1. Al2ZnSc3 [No. 123]: BEEF-vdW volume 19.1 Å³ per atom
2. HgCd3STe3 [No. 6], under 3 GPa: HSE volume 30.8 Å³ per atom
3. Pb3Sn2Si3 [No. 35]: r²SCAN elastic Debye temperature 204.5 K
4. Cd2BaRb2O4 [No. 12]: r2SCAN+rVV10 (remark: doubtful: it includes the strain energy of another functional's geometry) formation energy -1.66 eV per atom
5. Hf3Se4Te2 [P-3m1]: r²SCAN (remark: doubtful: it includes the strain energy of another functional's geometry) formation energy -1.35 eV per atom
6. Cr2Tl [I4/mmm]: GGA-PBEsol bulk modulus 168 GPa
7. TaNa3S2Se2 [No. 42]: GGA-PBEsol volume 23.9 Å³ per atom
8. Hf3Sn [Pm-3n], on the lattice of Nb3Sn: HSE (remark: without LO-TO splitting) highest zone-center phonon frequency 232 cm⁻¹
9. Cu2ZrSTe2 [C2/m]: PET-OMat-S (machine-learned potential) (remark: without LO-TO splitting) highest zone-center phonon frequency 299 cm⁻¹
10. BiAg2SbSe4 [No. 10]: MACE-MPA-0 (machine-learned potential) bulk modulus 53 GPa
11. Ir4YMg [No. 216]: rVV10 formation energy -0.54 eV per atom
12. Co2LaGe2 [No. 139]: GGA-PBEsol density 8.072 g/cm³, mean distance to the nearest neighbour 2.493 Å, lattice constant a 4.003 Å, lattice constant c 10.32 Å, mean distance from the Co site to its 4 nearest neighbours 2.327 Å [experiment: a = 4.11, c = 10.26 Å (powder X-ray diffraction)]